Calculated properties

## hexagonal intermetallic PdAg₁₅ (No. 187)
r2SCAN meta-GGA results
DOS within ~0.4 eV of E_F: 0.291 states/eV per atom

## KH2NiPO5 (Pmn21), (100) surface, 11.0 Å film
DFT-LDA results
E_vac − E_CBM: 4.41 eV

## Mo₃S₂Se₄, As dopant on a S site (site 2 of 2) in a sheet, 25% As-doped
r2SCAN meta-GGA results
calculated widest band gap in the vicinity of the Fermi level: 1.433 eV
calculated E_LUMO − E_HOMO: 0.000 eV

## monoclinic strontium lanthanum silver selenide SrLaAgSe₃ (No. 11), (100)-oriented surface, slab thickness = 22.9 Å
r2SCAN+SOC results
remark: doubtful: it includes the strain energy of another functional's geometry
surface energy: 0.73 J m⁻²

## tetragonal neptunium boride NpB₆ (No. 123)
HSE06 hybrid DFT results
remark: doubtful
largest on-site spin moment: 3.827 μ_B

## orthorhombic lanthanum aluminum germanide La₂Al₂Ge (No. 63)
rMS-RPBEl results
calculated band-gap energy: 0.00 eV

## tetragonal magnesium ruthenium nickel carbide MgRuNi₂C (No. 123), Fe dopant on a Ru site, 1/6 substitution
MACE-MPA-0 (machine-learned potential) results
substitution energy: 0.03 eV

## tetragonal tantalum molybdenum nitride TaMoN (No. 129), As dopant on a N site, 12.5% As-doped
DFT (PBEsol) results
DOS within ~0.4 eV of E_F: 0.269 states/eV per atom

## rhombohedral yttrium scandium oxide YScO₃ (No. 148), (101̄1)-oriented surface, slab thickness = 9.1 Å
HSE03+SOC results
calculated minimum vertical band gap: 4.051 eV

## monoclinic indium rhodium bromide InRhBr₆ (No. 5), two-dimensional structure, N = 2 layers
HSE06+D3 results
calculated minimum vertical band gap: 3.244 eV

## HfTeSCl2 (Cm)
v2-sregTM results
electron band mass: 0.50 m₀

## rhombohedral titanium niobium molybdenum nitride Ti₂NbMo₃N₆ (No. 146), B dopant on a N site (site 1 of 2), 1/24 substitution
HSE06 hybrid DFT results
DOS within ~0.4 eV of E_F: 0.249 states/eV per atom

## monoclinic Hf₄ZrC₂N₃ (No. 12), (110)-oriented surface, slab thickness = 9.1 Å
r2SCAN meta-GGA results
surface energy: 3.29 J m⁻²

## orthorhombic Ca₂PF (No. 59)
DFT (PBEsol) results
calculated band-gap energy: 0.97 eV

## tetragonal intermetallic CuHf₂Bi₃ (No. 115), neutral interstitial Hf, supercell size: 24 atoms, reference: pure elements
HSE06 hybrid DFT results
remark: doubtful: it includes the strain energy of another functional's geometry
E_form: 1.56 eV

## Ru11Rh3 (P3m1), Ag substituting for Ru (site 11 of 11), 9.09% Ag
DFT-LDA results
DOS within ~0.4 eV of E_F: 0.940 states/eV per atom

## Ru2IrCuAl2 (P4/mmm)
r2SCAN-L results
DOS within ~0.4 eV of E_F: 0.905 states/eV per atom

## CdIn2SeTe3 (P1), neutral In-on-Se antisite, 35-atom cell, from the pure elements
r2SCAN meta-GGA results
E_form: 2.53 eV

## tetragonal calcium magnesium molybdenum oxide CaMgMo₂O₈ (No. 89)
DFT-LDA results
remark: doubtful: it includes the strain energy of another functional's geometry
CaMoO₄–MgMoO₄ mixing energy (P4/nbm endmembers as reference): 17.83 meV/atom

## monoclinic CaB₂F₈ (No. 12)
DFT-LDA results
atomic volume: 10.5 Å3/atom
expt.: CaB2F8 (Pbca): volume = 12.56 Å³/atom (diffraction)

## tetragonal intermetallic LaTi₂Ga₄ (No. 139), (101)-oriented surface, slab thickness = 12.7 Å
WC results
DOS within ~0.2 eV of E_F: 0.995 states/eV per atom

## tetragonal yttrium scandium germanide Y₂ScGe₂ (No. 127)
DFT (PBEsol) results
E_form: -0.91 eV per atom

## tetragonal barium nickel oxide Ba₃NiO₅ (No. 140), N dopant on an O site (next to 6 Ba), 1/20 substitution
r2SCAN meta-GGA results
lattice parameter a: 7.293 Å
lattice constant c: 11.58 Å
avg. dopant–NN distance (6 neighbors): 2.859 Å
change in cell volume per atom: 0.568 %

## SrCuPtGe2 (I-4m2), Bi substituting for Ge, 1 in 10
r2SCAN+SOC results
DOS within ~0.4 eV of E_F: 0.386 states/eV per atom